Calculated properties

## SnGeSb4Te8 in Cm
PET-OMAD-S (machine-learned potential) results
volume: 31.9 Å³ per atom

## PtCoOSe in R3m
PBE results
volume: 14.3 Å³ per atom

## CoNi4Si10 in I4/m, -2% biaxial strain in the (001) plane
MACE-MPA-0 (machine-learned potential) results
volume: 13.1 Å³ per atom

## Na2Mg3P2S in P4/mmm, No. 123, (001) in-plane biaxial strain of -0.8%
PBEsol results
volume: 18.5 Å³ per atom

## CuSn4 intermetallic in Ccce, No. 68
LDA results
volume: 22.7 Å³ per atom

## InGaAlAs3 in Imm2
PBEsol results
volume: 24.5 Å³ per atom

## tantalum molybdenum nitride (TaMoN2) in C2/m, No. 12
PBE results
volume: 10.5 Å³ per atom

## ordered Al0.75Ga0.25Te in I422, No. 97, under 1.5 GPa
PET-MAD-S 1.6 (machine-learned potential) results
volume: 27.2 Å³ per atom

## Si7C in P-43m, No. 215, (111) in-plane biaxial strain of -1.6%
Tersoff (force field) results
volume: 16.6 Å³ per atom

## InP in R-3m
GFN1-xTB (tight binding) results
volume: 27.7 Å³ per atom
experimental value: InP (F-43m): volume 25.41 Å³/atom (diffraction)

## DyPtBi intermetallic in F-43m, No. 216
RPBE+U results
volume: 26.6 Å³ per atom

## lanthanum yttrium cobalt boride (LaYCo8B2) in P6/mmm, No. 191
PBE results
volume: 12.7 Å³ per atom